Calculated properties

| compound | space group | method | result | experimental value |
|---|---|---|---|---|
| B2 RuTi | - | SevenNet-0 (machine-learned potential) | modulus of rigidity (Hill average) 51.28 GPa; polycrystalline Young's modulus (Hill) 142.4 GPa; second-order elastic constant C11 290.3 GPa; second-order elastic constant C12 173.5 GPa; second-order elastic constant C44 47.02 GPa; Poisson's ratio (Hill) 0.388 | - |
| rock-salt cesium fluoride | - | PET-OMAD-S (machine-learned potential) | modulus of rigidity (Hill average) 11.07 GPa; polycrystalline Young's modulus (Hill) 29.07 GPa; second-order elastic constant C11 47.89 GPa; second-order elastic constant C12 14.83 GPa; second-order elastic constant C44 8.42 GPa; Poisson's ratio (Hill) 0.313 | shear modulus = 9.61 GPa (NaCl structure, polycrystal, 298 K, Voigt-Reuss-Hill average of single-crystal constants, from single-crystal elastic constants), Young's modulus = 25.41 GPa (NaCl structure, polycrystal, 298 K, Voigt-Reuss-Hill average of single-crystal constants, from single-crystal elastic constants), C11 = 44.06 GPa (NaCl structure), C12 = 13.8 GPa (NaCl structure), C44 = 7.58 GPa (rocksalt), Poisson's ratio = 0.318 (Voigt-Reuss-Hill average of Haussühl's measured elastic constants) |
| YAg2B2C | I4/mmm | PET-OMat-S (machine-learned potential) | modulus of rigidity (Hill average) 26.59 GPa; polycrystalline Young's modulus (Hill) 74.63 GPa; second-order elastic constant C11 154.1 GPa; second-order elastic constant C12 146.6 GPa; second-order elastic constant C13 80.45 GPa; second-order elastic constant C33 235.0 GPa | - |
| ilmenite-type magnesium metastannate | R-3 | PET-OMAD-S (machine-learned potential) | modulus of rigidity (Hill average) 76.19 GPa; polycrystalline Young's modulus (Hill) 195.2 GPa; second-order elastic constant C11 282.8 GPa; second-order elastic constant C12 122.3 GPa; second-order elastic constant C13 83.07 GPa; second-order elastic constant C33 215.4 GPa | - |